KMnH3 (Pm-3m) / PET-OMat-S (machine-learned potential) / volume per atom 12 Å3/atom
V2O5 (C2/m) / DFT (PBEsol) / volume per atom 13 Å3/atom; vs observed: volume 12.42 Å³/atom (diffraction)
InN / PET-OMAD-S (machine-learned potential) / volume per atom 16 Å3/atom; vs observed: volume 15.39 Å³/atom (diffraction)
TbNi3Sn2 (P-62m) / DFT (PBE) / volume per atom 18 Å3/atom